First-principles data

According to HSE06, KAg2PSe4 in I-42m has a computed band gap of 1.4 eV.
According to PBEsol, CaNiMnGe$_2$ in I-4m2, #119 (remark: without LO-TO splitting) has a highest zone-center phonon of 291 cm-1.
At the r2SCAN level, Ba$_2$Mg$_2$SeS$_3$ in Pmm2, #25 (uniaxial [001] strain of +2%) shows a volume of 27 Å³/atom.
According to PBEsol, Ta2TiGeSi5 in C2 has a resistivity at 300 K of 14 μΩ cm.
At the sX-LDA level, CdSiP$_2$ in Pna2$_1$, #33 (using the ZnSiP$_2$ cell parameters) shows a computed smallest direct gap of 2.228 eV. Experiment gives unstrained CdSiP2 (chalcopyrite, I-42d) a smallest direct gap of 2.71 eV (90 K, thermoreflectance).
According to rSCAN, In$_2$Al$_2$NAs$_3$ in Amm2, #38 has a density of states within about 0.2 eV of the Fermi level of 0.098 states/eV per atom.
At the PBEsol level, Sr$_2$CaNi$_3$Si$_6$ in C2/m, #12 shows a lowest optical phonon at the zone centre (negative if imaginary) of 89.91 cm⁻¹.
At the PBEsol level, GeO$_2$ in P2$_1$/c, #14 shows a volume of 15 Å³/atom. Measurements on GeO2 (P42/mnm) find a volume of 9.22 Å³/atom (diffraction).
At the HSE06 level, Rb2TlRhF6 in Fm-3m (remark: without LO-TO splitting) shows a highest zone-center phonon of 538 cm-1.
According to SG4, ZnHg3Te4 in P-43m has a computed band gap of 0.0 eV.
At the HSE06 level, ordered Sn$_{0.5}$Si$_{0.5}$S$_2$ in I-4, #82 (using the GeSiS$_4$ cell parameters) shows a computed band gap of 3.2 eV.
According to vdW-DF2, ordered InAs$_{0.25}$Sb$_{0.75}$ in Pmm2, #25 (biaxial ε$_∥$ = +2%, (001) plane) (remark: without LO-TO splitting) has a highest zone-center phonon of 165 cm-1.
At the PBEsol level, Cs$_4$Li$_4$Te$_3$Se in I4mm, #107 shows a formation energy of -1.1 eV/atom.
At the LDA level, SrCdIn$_2$Sn in I4mm, #107 shows a volume of 27 Å³/atom.
At the r2SCAN level, ScNi in Pm-3m, #221 shows a formation energy of -0.5 eV/atom. Measurements on it find a formation enthalpy of -89.3 kJ/mol, or -0.463 eV per atom (give or take 0.024, by direct synthesis calorimetry).
At the HSE06 level, NaAu$_2$Cl$_3$ in I4/mmm, #139 (remark: doubtful: it relaxed to a cell whose proportions differ from the given one's by over 8%) shows a computed smallest direct gap of 3.496 eV, a hole mass (harmonic mean over directions) of 1.005 m_e, a shear modulus (Hill average) of 6.11 GPa, a Young's modulus (Hill average) of 15.94 GPa, an elastic constant C11 of 5.05 GPa and an elastic constant C12 of 3.03 GPa.